DFT results

When Li2CSe3 in P63/mcm is calculated with DFT (PBE), the lattice parameter along the a axis is 6.169 Å and the c lattice constant is 6.987 Å.

We ran PBE+D3(BJ) on tetragonal LuOI in P4/nmm, #129 and found that its lattice parameter along the a axis is 3.855 Å and its c lattice constant is 9.076 Å. In the lab, it shows a = 3.858, c = 9.189 Å.

We ran DFT (PBE) on a B-for-N substitution (site 3 of 4) in rhombohedral Ti3Hf2CN4 in R3m, #160 (dopant: B, 25%) and found that its lattice parameter along the a axis is 3.128 Å, its c lattice constant is 39.05 Å, its avg. dopant–NN distance (6 neighbors) is 2.363 Å and its relative change in volume per atom is 3.877 %.

We ran PBE+D3(BJ) on ZrSnS3Te in P3m1 and found that its lattice parameter along the a axis is 3.719 Å and its c lattice constant is 24.14 Å.

When an Al-for-Ge substitution in orthorhombic GeSiO4 in P2_12_12, #18 (1/4 substitution) is calculated with DFT (PBE), the lattice parameter along the a axis is 4.209 Å, the lattice constant b is 4.681 Å, the c lattice constant is 5.270 Å, the avg. dopant–NN distance (6 neighbors) is 1.903 Å and the relative change in volume per atom is -0.418 %.

We ran DFT (PBE) on a Sb-for-Ge substitution in a sheet of Al2GeI2 (1/7 substitution) and found that its lattice parameter along the a axis is 3.954 Å, its thickness t measured between outermost atomic centres is 6.619 Å, its avg. dopant–NN distance (6 neighbors) is 2.856 Å and its change in the in-plane area per atom is 1.495 %.

We ran DFT (PBEsol) on orthorhombic Al3Mg in Cmmm, #65 and found that its lattice parameter along the a axis is 5.823 Å, its lattice constant b is 8.181 Å and its c lattice constant is 2.940 Å.

When rhombohedral GaIn3As4 in R3m, #160 is calculated with DFT (PBE), the lattice parameter along the a axis is 4.304 Å and the c lattice constant is 42.18 Å.